We ran r2SCAN meta-GGA on rhombohedral thorium nitride fluoride in No. 166 and found that its formation energy is -3.1 eV per atom.
We ran r2SCAN meta-GGA on rhombohedral Dy9Al5S21 in No. 146 (remark: 4f moments left out) and found that its magnetic moment is 0.0 μB per atom.
We ran r²SCAN+rVV10 on orthorhombic BiZn2O2(PO4) in No. 62 and found that its shear modulus is 44 GPa and its Young's modulus is 117 GPa.
When CaMoO4 (I41/a) is measured, the highest zone-centre phonon is 879 cm⁻¹ (spontaneous Raman). We ran PBE0 on scheelite-type calcium molybdate in No. 88 (remark: without LO-TO splitting) and found that its highest zone-center phonon is 928 cm⁻¹.
We ran r2SCAN meta-GGA on cubic Ca3Ni4Sn4 in No. 217 and found that its width of the hyperbolic range of photon energy is 0.00 eV, its chroma C* is 3, its lightness L* is 74, its redness a* is 2, its yellowness b* is -1 and its least plasma energy over polarisations is 2.70 eV.
When monoclinic HgIn4Te3 in No. 13 is calculated with r²SCAN+rVV10, the shear modulus is 12 GPa and the Young's modulus is 34 GPa.
We ran r²SCAN+rVV10 on rhombohedral CdGaSbTe in No. 160 (temperature: 300) and found that its lattice thermal conductivity along c at 300 K by the Boltzmann equation in r2SCAN is 6.07 W/(m K).
We ran r2SCAN meta-GGA on a (1 0 -1) slab of monoclinic SmTi4N6 in No. 12 and found that its work function is 2.5 eV.
We ran r2SCAN meta-GGA on a (1 0 1) slab of orthorhombic Pd2Ga in No. 62 and found that its surface energy is 1.5 J/m².
We ran Ziman's formula (on r²SCAN's electron-phonon coupling, with PBEsol's spin-orbit correction) on ZrAuZn2 in Cmcm and found that its rise of the phonon-limited resistivity with temperature at 300 K in r2SCAN, with any correction for spin-orbit coupling is 0.350 % per K.
We ran HSE06 hybrid DFT on rhombohedral Gd2H4S in No. 166 and found that its free path beyond which half of the heat is carried at 300 K by the Boltzmann equation in HSE06 is 42.4 nm and its share of the heat-carrying phonons' scattering that is by four-phonon collisions at 300 K by the Boltzmann equation in HSE06 is 4.5 %.
We ran r²SCAN+U on orthorhombic Mn2FeO5 in No. 63 and found that its magnetic moment is 0.2 μB per atom.
We ran r2SCAN meta-GGA on monoclinic Sr2GdRuO6 in No. 14 and found that its free path beyond which half of the heat is carried at 300 K by the Boltzmann equation in r2SCAN is 26.7 nm and its share of the heat-carrying phonons' scattering that is by four-phonon collisions at 300 K by the Boltzmann equation in r2SCAN is 11.0 %.
When a (1 0 0) slab of sodalite-type tetracalcium trialuminate is calculated with r²SCAN+U, the surface energy is 1.7 J/m².
We ran r²SCAN+U with the gap of HSE06, with independent particles on monoclinic LiFeGe2O6 in No. 15 and found that its film's extinction coefficient k at 193 nm is 0.63 and its film's refractive index n at 193 nm is 2.03.
When tetragonal Sc2Ti2N3 in No. 139 is calculated with r2SCAN meta-GGA, the magnetic moment is 0.0 μB per atom.